Nb4B2SnSe (P-6m2, #187), in the Nb4B2SnS lattice; HSE (remark: without LO-TO splitting); maximum zone-center phonon frequency (no LO-TO splitting) 682 1/cm
BeZn5Se6 (P3m1); r²SCAN (remark: without LO-TO splitting); maximum zone-center phonon frequency (no LO-TO splitting) 518 1/cm
Hf2N2Se (P63/mmc, #194); GGA-PBEsol (remark: without LO-TO splitting); maximum zone-center phonon frequency (no LO-TO splitting) 633 1/cm
stannite CZGeS; PET-MAD-S 1.6 (machine-learned potential) (remark: without LO-TO splitting); maximum zone-center phonon frequency (no LO-TO splitting) 352 1/cm
Zn4CdS3Se2 (I4mm); GGA-PBEsol (remark: without LO-TO splitting); maximum zone-center phonon frequency (no LO-TO splitting) 315 1/cm
Ga2AsSb (Cm, #8); GGA-PBEsol (remark: without LO-TO splitting); maximum zone-center phonon frequency (no LO-TO splitting) 254 1/cm
Mo4ZrTa (F-43m, #216), in the HfZrMo4 lattice; GGA-PBEsol (remark: without LO-TO splitting); maximum zone-center phonon frequency (no LO-TO splitting) 338 1/cm
Cu3AsS4 (P-43m, #215), biaxially strained by +3% in the (111) plane; HSE12 (remark: without LO-TO splitting); maximum zone-center phonon frequency (no LO-TO splitting) 368 1/cm
Cu2GaAlO4 (P-3m1); PET-OMAD-S (machine-learned potential) (remark: without LO-TO splitting); maximum zone-center phonon frequency (no LO-TO splitting) 769 1/cm
Al3NiHf2 (R-3m, #166); GGA-PBEsol (remark: without LO-TO splitting); maximum zone-center phonon frequency (no LO-TO splitting) 490 1/cm
AlZn2Mo (P4/mmm, #123), applied [100]–[001] shear of +1.5%; PET-OMAD-S (machine-learned potential) (remark: without LO-TO splitting); maximum zone-center phonon frequency (no LO-TO splitting) 338 1/cm
B3N2P (I-4m2, #119), uniaxially strained by +3% along [100]; PET-OMat-S (machine-learned potential) (remark: without LO-TO splitting); maximum zone-center phonon frequency (no LO-TO splitting) 967 1/cm
SnAl2Fe3 (P-3m1, #164); r²SCAN (remark: doubtful; without LO-TO splitting); maximum zone-center phonon frequency (no LO-TO splitting) 303 1/cm
Mg3P2 (P-3m1); BEEF-vdW (remark: without LO-TO splitting); maximum zone-center phonon frequency (no LO-TO splitting) 334 1/cm
SnPbS2 (P63mc, #186), in the CdSnS2 lattice; r2SCAN+rVV10 (remark: without LO-TO splitting); maximum zone-center phonon frequency (no LO-TO splitting) 316 1/cm
wurtzite cadmium monosulfide, uniaxially strained by -0.75% along [1-100]; HISS+SOC (remark: without LO-TO splitting); maximum zone-center phonon frequency (no LO-TO splitting) 308 1/cm [lab value: CdS (F-43m): highest zone-centre phonon = 246 cm⁻¹ (film, 4.1 nm, 100 K, in situ resonant Raman)]